As₂IrMnSr in F222 by MS-B86bl -> density of electronic states g(E) within roughly 0.4 eV on either side of the Fermi level 0.435 states/eV per atom, largest local magnetic moment (spin contribution) 2.951 μB
La3NbO7 in Pnma, +1.2% biaxial strain in the (100) plane by HISS -> calculated E_g 5.21 eV; vs measured: unstrained La3NbO7 (phase not stated): band gap = 3.9 eV (powder)
C26H26I2N2S3 in P-1 by rVV10 -> calculated E_g 0.94 eV
RhCo2Pt2 in C2/m by PBEsol -> density of electronic states g(E) within roughly 0.2 eV on either side of the Fermi level 1.278 states/eV per atom, spin polarization around the Fermi energy -23.17 %, largest local magnetic moment (spin contribution) 1.835 μB
As₂GaIn₃P₂ in Cmm2 by r2SCAN -> calculated E_g 0.65 eV
Ta2Co2SiGe in Pm, on the lattice of Ta2Pt2SiGe by HSE06 -> calculated E_g 0.00 eV
Au₆TiY in Pmm2 by PBEsol -> density of electronic states g(E) within roughly 0.2 eV on either side of the Fermi level 0.511 states/eV per atom, VRH shear modulus G 44.89 GPa, E_VRH 122.1 GPa, Poisson's ratio ν_H in the Hill approximation 0.360, longitudinal wave speed c_L in a polycrystal 3.658 km/s, transverse sound velocity v_t of the polycrystalline aggregate 1.708 km/s
Ru₃ZnZr₈ in P4/mmm by r2SCAN -> softest optical mode frequency at q = 0 (negative if unstable) 43.03 cm^-1
Cd₄SSe₂Te in P4̄m2 by r2SCAN -> electron effective mass m* 0.10 m_e
Ba₂BiO₆P in Fm3̄m by HSE06 -> electron effective mass m* 0.43 m_e
Ag₂Se₅Sr₂Ti in C2/m by r2SCAN -> D_calc 5.676 g/cm³, mean nearest-neighbour distance 2.702 angstrom, lattice parameter a 13.22 angstrom, b-axis lattice constant 3.998 angstrom, unit cell dimension c 10.64 angstrom, conventional-cell β 119.8 degrees
AsCl₃ in R3̄, at 4 GPa by rev-vdW-DF2 (remark: without LO-TO splitting) -> highest Γ-point phonon frequency 346 cm^-1
Sc3PtMn2 in P4/mmm by PBEsol -> enthalpy of formation -0.34 eV/atom
C₈H₂₀Cu₂I₂N₄S₄ in P1̄, at 1 GPa by HSE06+D3(BJ) (remark: doubtful: the cell may not be fully relaxed) -> calculated E_g 3.21 eV
Al₂GaIn₃Sb₆ in Cm, Cm configuration, 50% heteroatomic pairs by PET-MAD-S 1.6 (machine-learned potential) -> average volume per atom 32.0 Å^3/atom
Ag₂CdSSnTe₃ in P1 by r2SCAN -> relative energy vs. the Cm ordering with 67% heteroatomic pairs -5.411 meV/atom
CoAu2AgIn2 in R3m by PBEsol (remark: doubtful: it relaxed to a cell whose proportions differ from the given one's by over 8%) -> average volume per atom 20.3 Å^3/atom
C₂GaSiZr₄ in P6̄m2, +2.4% (101̄0) biaxial strain, out-of-plane dimension fixed by PBEsol -> density of electronic states g(E) within roughly 0.2 eV on either side of the Fermi level 0.354 states/eV per atom, energy difference ΔE with respect to the unstrained lattice 19.14 meV/atom, avg. in-plane stress (+ = tension) 7.547 GPa
BaAlBr6 in Fm-3m by r2SCAN-L -> enthalpy of formation -1.41 eV/atom
CsNa₂Se₃TaTe in Cm by WC -> enthalpy of formation -1.00 eV/atom
AsB₅P₂Sb₂ in R3m, R3m configuration, 12% heteroatomic pairs by r2SCAN -> orientationally averaged effective hole mass (harmonic average) 0.247 m_e, relative energy vs. the R3m ordering with 25% heteroatomic pairs 0.350 meV/atom
V₂W₇ in P3̄m1 by PBEsol -> average volume per atom 15.1 Å^3/atom
BaFeP₂Pt in F222 by PBEsol -> average volume per atom 19.0 Å^3/atom
AuPd2CuSn2 in P3m1, +1% uniaxial strain along [1-100] by r2SCAN -> lattice parameter a 4.554 angstrom, unit cell dimension c 5.754 angstrom, D_calc 11.57 g/cm³, mean nearest-neighbour distance 2.681 angstrom, maximum first-shell bond length around copper 3.527 angstrom, average Poisson strain -0.503 %
Pt₂S₅SeTi in P3m1, +2% equibiaxial strain in (0001) by r2SCAN+D3(BJ) -> calculated minimum direct band gap 0.308 eV
C₆H₆N₂OTe₂ in P2₁ by r2SCAN+D3(BJ) -> orientationally averaged effective hole mass (harmonic average) 1.732 m_e
C₂₅H₂₃NSe in C2 by rVV10 (remark: doubtful) -> orientationally averaged effective hole mass (harmonic average) 6.095 m_e
AgAu2In in Cmc21 by r2SCAN -> average volume per atom 18.9 Å^3/atom
Ga₃InPSb₃ in Amm2, -1.5% equibiaxial strain in (100) by PET-MAD-S 1.6 (machine-learned potential) -> average volume per atom 27.4 Å^3/atom
Ru4CoNi3 in Imm2, at 20 GPa by PET-OMat-S (machine-learned potential) -> average volume per atom 11.6 Å^3/atom
GeH₄ in C2/c, at 2 GPa by r2SCAN+D3(BJ) -> average volume per atom 10.4 Å^3/atom
anatase O₂Ti, -3% equibiaxial strain in (001) by r2SCAN -> average volume per atom 11.3 Å^3/atom; vs measured: unstrained O2Ti (I41/amd): volume = 12.01 Å³/atom (diffraction)